Simulation summary

CsCl-type TlCl by vdW-DF2 -> compression modulus 24 GPa [observed: bulk modulus 23.56 GPa (cubic)]
orthorhombic EuF$_3$ by optB88-vdW -> Eu spin moment 5.94 Bohr magnetons
MnGeAs2 [I-42d] by DFT-PBEsol -> ΔH$_f$ 0.12 eV per atom
In1 Li1 [Fd-3m, no. 227] by r2SCAN0 -> cell parameter a 6.776 Å [observed: a = 6.786 Å]
alpha′-NaV$_2$O$_5$, geometry optimized at the r²SCAN+U level by PBEsol+U (remark: on the structure from r²SCAN+U) -> ε$_∞$ 8.39 [observed: electronic permittivity 4.9 (single crystal, along a, 300 K, oscillator fit to infrared reflectivity)]
natrotantite (Na$_2$Ta$_4$O$_{11}$) by r2SCAN+rVV10 -> cell parameter a 6.193 Å, c-axis lattice parameter 36.598 Å [observed: a = 6.209, c = 36.619 Å (diffraction)]
cubic BaZrO$_3$ [Pm-3m, no. 221], with r2SCAN cell and atomic positions by G₀W₀@r2SCAN -> computed direct gap E$_g$^dir 5.47 eV [observed: smallest direct gap 4.89 eV (cubic perovskite, UV-visible transmittance)]
1T-ZrS$_2$ by r2SCANh -> highest Γ-point phonon frequency including LO-TO splitting 355 cm⁻¹
Ag2 K1 S4 Sb1 [I-42m, no. 121] by r2SCAN0 -> computed E$_{gap}$ 2.50 eV
cubic Rb$_2$TeI$_6$ by DFT-HSE06 -> computed direct gap E$_g$^dir 2.28 eV
O7 Re2 [P2$_1$2$_1$2$_1$, no. 19] by DFT-HSE06 (remark: it relaxed far from the starting structure) -> computed direct gap E$_g$^dir 4.39 eV
B2 LuPd by revPBE+D3 -> ΔH$_f$ -0.88 eV per atom
rock-salt PbSe [Fm-3m, no. 225] by BLYP -> shear modulus of a randomly oriented polycrystal 24.8 GPa, tensile modulus (isotropic) 61.7 GPa, Poisson coefficient ν in the isotropic approximation 0.244, C$_{11}$ 93.9 GPa, C$_{12}$ 13.3 GPa, C$_{13}$ 13.3 GPa [observed: shear modulus 25.4 GPa, Young's modulus 65.2 GPa (300 K, from measured sound speeds, ultrasonic pulse-echo), Poisson's ratio 0.29 (300 K, ultrasonic pulse-echo), C11 123.7 GPa (300 K), C12 19.7 GPa (rock salt, 77.4 K)]
YMnO3 [P63cm] by revPBE -> volume per atom 12.8 Å^3/atom [observed: volume 12.37 Å³/atom (180 K, diffraction)]
ilmenite FeTiO3 [R-3] by RPBE -> net spin moment 0.80 μ_B/atom
Fe1 Ge3 K2 Se8 [P2$_1$, no. 4], based on the r²SCAN-rVV10 crystal structure by B3LYP -> computed E$_{gap}$ 2.39 eV [observed: band gap 1.95 eV (monoclinic)]
Li2WO4 [R-3] by vdW-DF2 -> volume per atom 14.2 Å^3/atom [observed: volume 13.61 Å³/atom (diffraction)]
Nb$_2$SnC MAX phase by BLYP -> shear modulus of a randomly oriented polycrystal 64.8 GPa, tensile modulus (isotropic) 168 GPa, Poisson coefficient ν in the isotropic approximation 0.295, C$_{11}$ 209 GPa, C$_{12}$ 80.0 GPa, C$_{13}$ 110 GPa [observed: Young's modulus 216 GPa (211 MAX phase)]
YAG (Y$_3$Al$_5$O$_{12}$) by RPBE -> compression modulus 157 GPa [observed: bulk modulus 185 GPa (garnet, single crystal)]
RbTi2(PO4)3 [R-3c] by r2SCAN, Reuss's bound, as under hydrostatic pressure -> compression modulus 123 GPa [observed: bulk modulus 104 GPa (R-3c, single crystal, high-pressure single-crystal XRD)]
SmNbO4 [C2/c] by HSEsol (remark: 4f levels left out) -> computed direct gap E$_g$^dir 5.37 eV [observed: band gap 4.95 eV (monoclinic fergusonite, powder, UV-vis diffuse reflectance)]
B4 La1 [P4/mbm, no. 127] by vdW-DF3-opt2 -> volume per atom 11.1 Å^3/atom [observed: volume 11.21 Å³/atom (diffraction)]
La1 Rh1 [Cmcm, no. 63] by DFT-PBE -> cell parameter a 3.996 Å, cell parameter along the b axis 11.417 Å, c-axis lattice parameter 4.194 Å
Cl1 I1 [P2$_1$/c, no. 14] by PBE0 (remark: it relaxed far from the starting structure) -> cell parameter a 13.282 Å, cell parameter along the b axis 5.028 Å, c-axis lattice parameter 11.838 Å, angle β between lattice vectors a and c 112.65 degrees
orthorhombic Sb2Se3 [Pnma] by rVV10 -> longitudinal velocity of sound 2.74 km/s, speed of sound (shear) 1.38 km/s, θ$_D$ 144 K [observed: Debye temperature 240 K (orthorhombic)]
orthorhombic CoP by optB88-vdW -> Co spin moment 0.00 Bohr magnetons
Pt1 Sb1 Y1 [F-43m, no. 216] by vdW-DF-cx -> ΔH$_f$ -1.21 eV per atom
UN [Fm-3m] by r2SCAN+rVV10, corrected for spin-orbit coupling -> ΔH$_f$ -1.60 eV per atom [observed: formation enthalpy -294.6 kJ/mol (298 K)]
Pd1 Sn2 [I4$_1$/acd, no. 142] by DFT-PBEsol -> c-axis lattice parameter 24.401 Å [observed: a = 6.491, c = 24.353 Å (diffraction)]
PbBi2S4 [Pnma] by DFT-HSE06 (remark: it relaxed far from the starting structure) -> computed E$_{gap}$ 1.55 eV
ilmenite NiTiO$_3$ [R-3, no. 148] by r2SCAN+D4 (remark: without LO-TO splitting) -> maximum zone-center phonon frequency (no LO-TO splitting) 699 cm⁻¹ [observed: highest zone-centre phonon 705 cm⁻¹ (powder, Raman spectroscopy)]
La2 O7 Zr2 [Fd-3m, no. 227] by revPBE+D3 -> ΔH$_f$ -3.47 eV per atom [observed: formation enthalpy -4102 kJ/mol (powder, 298 K, high-temperature oxide melt drop solution calorimetry)]